Compound  Symmetry  System  Functional  Cell volume per atom [A^3/atom]  measured
CaNi4Ge3  P4/mmm  -  r²SCAN  15.0  -
Ba2H3PO3(HPO3)2  P1  -  r²SCAN  14.4  -
barium iron molybdenum oxide (Ba2FeMoO6)  P-6m2  -  r²SCAN  14.1  Ba2FeMoO6 (Fm-3m): volume 13.13 Å³/atom (diffraction)
1T-rhodium ditelluride  P-3m1  -  r2SCAN+rVV10  24.0  RhTe2 (Pa-3): volume 22.27 Å³/atom (diffraction)
(NS2Cl4)2(SO4)  P1  -  r2SCAN+D4  21.7  -
ordered Ba0.5Sr0.5Zr0.5Ti0.5O3  F-43m  -  HSE06  13.3  -
CoFe4O8  R3m  -  r2SCAN+U  10.9  -
CsFe2O3F  P6322  -  r²SCAN  19.1  -
FeBe2H6  P-31m  no spin  r²SCAN  5.5  -
Cs2NbVBr6  P-3m1  -  r2SCAN+U+rVV10  32.2  -
MnNiP  P-62m  -  PBE  11.5  -
NaMnF4  P2/c  -  r2SCAN+U+rVV10  12.5  NaMnF4 (P21/c): volume 12.81 Å³/atom (diffraction)
RbMnFeF6  Pmmm  -  r2SCAN+rVV10  14.7  -
LuMgPb  I4/mmm  -  r²SCAN  25.2  -
Sr2ScOsO6  P4/mmm  -  r²SCAN  12.9  -
Ca3Tb7Ga2Si4  C2  -  r²SCAN  25.9  -
Sr2La2CoW2O12  R-3m  -  r2SCAN+U  12.7  -
double perovskite Ca2LuTaO6  -  -  r²SCAN  12.8  -
Pt2SiS4  P4/nmm  -  r2SCAN+rVV10  22.3  -
rubidium fluoroborate (RbBF4)  F-43m  -  PBE  36.5  RbBF4 (Pnma): volume 15.61 Å³/atom (diffraction)
Sr3CrRh2O9  P4/mmm  -  r²SCAN  11.8  -
pyrochlore silver metaantimonate  -  -  r2SCAN+rVV10  13.5  volume 13.44 Å³/atom (298 K, diffraction)
CePtGe  Amm2  -  r²SCAN  22.2  -
OsO2  P21/c  -  r²SCAN  10.4  OsO2 (P42/mnm): volume 10.75 Å³/atom (diffraction)
ScSn2TaO6  Pc  -  r2SCAN+rVV10  13.7  -
NaCrO3  Pnma  -  r2SCAN+U  9.9  -
KCuZr(CN2)3  P63  -  r2SCANh  14.1  -
KAu3S2  P-3m1  -  r2SCAN+rVV10  25.4  -
PaNS  P4/nmm  -  r²SCAN  16.4  -
Cs2CaBr4  I4/mmm  -  HSEsol  40.2  -
Fe3Se4  C2/m  -  r²SCAN  20.6  volume 17.70 Å³/atom (diffraction)
rubidium polyphosphate (RbPO3)  C2221  -  r²SCAN  17.2  RbPO3 (P21/c): volume 16.50 Å³/atom (diffraction)